Calculated properties

| Crystal | Space group | System | lab value | Functional | Remark | Result |
|---|---|---|---|---|---|---|
| beta-iron disilicide | - | substitutional Na on the Fe site (site 2 of 2), 1 of 16 replaced | undoped FeSi2 (orthorhombic β, Cmce): band gap = 0.85 eV (298 K, direct) | hybrid DFT (HSE06) | - | computed widest gap near the Fermi level 0.285 eV; computed gap between filled and empty levels 0.000 eV |
| HfZrSSe3 | P3m1 | - | - | HSE06+D3(BJ) | - | computed widest gap near the Fermi level 0.971 eV; computed gap between filled and empty levels 0.971 eV |
| Cd7ZnS2Se6 | Pm | substitutional Ag on the Cd site (site 4 of 7), 1 of 14 replaced | - | hybrid DFT (HSE06) | - | computed widest gap near the Fermi level 1.373 eV; computed gap between filled and empty levels 0.000 eV |
| kesterite copper zinc tin selenide | - | substitutional As on the Sn site, 1 of 5 replaced | undoped Cu2ZnSnSe4 (I-4): band gap = 1.0 eV (direct) | sX-LDA | - | computed widest gap near the Fermi level 0.276 eV; computed gap between filled and empty levels 0.170 eV; net spin moment of the cell 1 μB; largest spin moment on one atom 0.142 μB |
| K3AlO3 | C2/m | - | - | hybrid DFT (HSE06) | - | computed widest gap near the Fermi level 4.598 eV; computed gap between filled and empty levels 4.598 eV |
| Sc3PdAg3O8 | C2/m | neutral Ag vacancy (site 2 of 2), periodic cell with 30 atoms | - | hybrid DFT (HSE06) | - | computed widest gap near the Fermi level 1.927 eV; computed gap between filled and empty levels 0.000 eV; net spin moment of the cell 1 μB; largest spin moment on one atom 0.165 μB |
| Sc3GaN4 | Pmmm | - | - | DFT (LDA) | - | computed widest gap near the Fermi level 0.295 eV; computed gap between filled and empty levels 0.295 eV |
| Sc3InGaN5 | Imm2 | - | - | rev-vdW-DF2 | - | computed widest gap near the Fermi level 0.976 eV; computed gap between filled and empty levels 0.976 eV |
| tetragonal silver gallium disulfide | - | substitutional Ru on the Ga site, 1 of 10 replaced | undoped AgGaS2 (I-42d): band gap = 2.7 eV (300 K, thermal gap) | DFT (LDA) | doubtful | computed widest gap near the Fermi level 0.277 eV |
| orthorhombic calcium metagermanate perovskite | - | substitutional Se on the Ge site, 1 of 8 replaced | - | DD-RSH-CAM | - | computed widest gap near the Fermi level 4.668 eV; computed gap between filled and empty levels 4.668 eV |
| YScN2 | P2/m | neutral Y-on-Sc antisite (site 2 of 2), 24-atom cell | - | hybrid DFT (HSE06) | - | computed widest gap near the Fermi level 0.953 eV; computed gap between filled and empty levels 0.953 eV |
| cubic dilithium sulfide | - | - | - | DFT (LDA) | - | computed widest gap near the Fermi level 3.151 eV; computed gap between filled and empty levels 3.151 eV |
| In5Ga3Se8 | P3m1 | - | - | RS-DDH | - | computed widest gap near the Fermi level 1.252 eV; computed gap between filled and empty levels 1.252 eV |
| distrontium stannate (Sr2SnO4) | P42/ncm | substitutional Mn on the Sn site, 1 of 4 replaced | undoped Sr2SnO4 (Cmce): optical gap = 4.6 eV (roughly, at an unstated temperature, by optical absorption) | RS-DDH | - | computed widest gap near the Fermi level 3.888 eV; computed gap between filled and empty levels 3.888 eV; net spin moment of the cell 3 μB; largest spin moment on one atom 2.943 μB |
| LuGaB2O5N | P1 | intermediate pair configuration | - | hybrid DFT (HSE06) | - | computed widest gap near the Fermi level 2.793 eV; computed gap between filled and empty levels 2.723 eV; net spin moment of the cell 2 μB; largest spin moment on one atom 0.512 μB; interaction energy of the pair (negative for attraction) 0.031 eV |
| K2Cr3O10 | P21/c | neutral O vacancy (site 4 of 10), periodic cell with 60 atoms | - | HSE12 | doubtful | computed widest gap near the Fermi level 2.307 eV |
| Ra2MgSb2 | Ibam | substitutional K on the Ra site, 1 of 12 replaced | - | AK13 | - | computed widest gap near the Fermi level 2.169 eV; computed gap between filled and empty levels 0.000 eV |
| germanium(II) sulfide (GeS) | - | isolated sheet | - | HISS | - | computed widest gap near the Fermi level 3.590 eV; computed gap between filled and empty levels 3.590 eV |
| Cs2MoCl4Br2 | I4/mmm | substitutional Ba on the Cs site, 1 of 8 replaced | - | r2SCANh | - | computed widest gap near the Fermi level 1.300 eV; net spin moment of the cell 9 μB; largest spin moment on one atom 1.737 μB |
| InGaN2 | Pm | Sc substituting for In (site 2 of 3), 1 in 6 | In0.5Ga0.5N (alloy, wurtzite, P63mc): band gap = 1.75 eV (film, 295 K, optical absorption) | DFT (r2SCAN) | - | computed widest gap near the Fermi level 0.880 eV; computed gap between filled and empty levels 0.880 eV |
| In7PbO12 | P1 | near configuration | - | hybrid DFT (HSE06) | - | computed widest gap near the Fermi level 1.266 eV; computed gap between filled and empty levels 1.266 eV |
| W2Mo2S5Se3 | Cm | substitutional Sb on the S site (site 5 of 5), 20% Sb substitution | - | DFT (LDA) | - | computed widest gap near the Fermi level 0.450 eV; computed gap between filled and empty levels 0.000 eV |
| Sc7AlN8 | P2/m | - | - | r2SCAN+rVV10 | - | computed widest gap near the Fermi level 0.463 eV; computed gap between filled and empty levels 0.463 eV |
| RbCuCl3 | C2/c | neutral Cl vacancy (site 2 of 3), 40-atom cell | - | DFT (r2SCAN) | - | computed widest gap near the Fermi level 2.791 eV; computed gap between filled and empty levels 0.000 eV |